Simulation summary

Formula & Space group & Case & measured & Theory & Volume [Å³ per atom] \\
\hline
CuAu-ordered GaAs0.5P0.5 & - & - & - & GFN1-xTB (tight binding) & 23.2 \\
wurtzite CSn & - & starting prototype: wurtzite & - & MACE-MPA-0 (machine-learned potential) & 16.3 \\
AgCuTi2 & P4mm & +0.75% isotropic strain within the (001) plane & - & r2SCAN & 15.6 \\
PdSi & P213 & - & PdSi (Pnma): volume = 14.65 Å³/atom (diffraction) & PBE & 14.5 \\
CN3Ti2Zr2 & R-3m & +0.75% isotropic strain within the (0001) plane & - & PBEsol & 10.8 \\
AlN2Ti & R3m & - & - & rev-vdW-DF2 & 11.4 \\
B1 FLi & - & - & volume = 8.17 Å³/atom (diffraction) & PBE+D3 & 8.1 \\
AlLa2LuO6 & C2/m & -1.6% uniaxial strain parallel to [001] & - & PBE+D3 & 12.8 \\
Cu3InO7Sr2 & Pmmm & +1% uniaxial strain parallel to [001] & - & PET-MAD-S 1.6 (machine-learned potential) & 12.3 \\
Mn2NNi2 & Cmmm & under 6 GPa & - & PBE & 10.4 \\
InPbSe2 & P4/mmm & - & - & r2SCAN & 27.6 \\
ordered Mg0.75Zn0.25O & C2/m & - & - & rigid-ion Morse (force field) & 9.4 \\